| compound | symmetry | case | observed | functional | remark | result |
|---|---|---|---|---|---|---|
| SrAg2Se2 | #164 | with the lattice vectors of SrAg2S2 | - | DFT-HSE06 | - | calculated band gap 1.7 eV |
| RbNa4CuO2Se | #123 | with the lattice vectors of KNa4CuO2Se | - | DFT (LDA) | - | calculated band gap 1.7 eV |
| Ta3In | #65 | - | - | r2SCAN+SOC | - | formation energy from the elements 0.0 eV atom⁻¹ |
| ordered Zr0.5Ti1.5N2O | #8 | - | - | r2SCANh | doubtful: the cell and its end members may not have kept one structure | mixing energy relative to Ti2N2O and Zr2N2O in the C2/m structure -3.649 meV/atom |
| Y5Mg | #187 | - | - | DFT-PBEsol | - | single-crystal elastic constant C33 74.59 GPa; single-crystal elastic constant C44 20.07 GPa; direction-averaged Drude plasma frequency 2.619 eV; intraband plasma energy for polarisation parallel to the basal plane 2.883 eV; bare c-axis plasma frequency ω_p,c 1.988 eV; ρ × λ (directional average) 17.00 10⁻¹⁶ Ω m² |
| V2Pd | #12 | - | - | DFT-r2SCAN | - | lattice parameter along the a axis 4.132 Å; cell length b 3.258 Å; length of lattice vector c 6.460 Å; D_calc 8.392 g/cm³; average nearest-neighbor distance 2.564 Å; average bond length from Pd to its 12 closest atoms 2.741 Å |
| Co2NiAl | #123 | under 6 GPa pressure | - | DFT-HSE06 | - | magnetization M 0.8 Bohr magnetons per atom |
| LuSF | P4/nmm | - | - | DFT-r2SCAN | - | Γ-point frequency of the computational cell's topmost phonon branch 390.1 1/cm |
| ZnS | R3m | on the lattice of ZnSe | unstrained ZnS (cubic, F-43m): refractive index = 2.35 (at 633 nm, bulk, mean index); unstrained ZnS (wurtzite, P63mc): size of the birefringence = 0.004 (single crystal, at 1400 nm); unstrained ZnS (zincblende, F-43m): electronic permittivity = 5.15 | DFT-PBEsol | - | frequency of the lowest Γ-point optical mode (negative values denote imaginary frequencies) 58.56 1/cm; direction-averaged optical dielectric constant 6.242; n_∞ (orientational average) 2.498; birefringence (n_e − n_o) 0.009 |
| TiW2N3 | #155 | - | - | DFT-r2SCAN | - | lattice parameter along the a axis 4.947 Å; length of lattice vector c 16.82 Å; D_calc 12.79 g/cm³; average nearest-neighbor distance 2.151 Å |
| IrCu3 | P63/mmc | - | - | LAK | - | V/N 13 A^3/atom |
| α-nitrogen (N) | - | under 3 GPa pressure | N2 (Pa-3): optical gap = 8.5 eV (film, 6 K, VUV absorption) | PBEsol+D3(BJ) | - | calculated band gap 6.6 eV |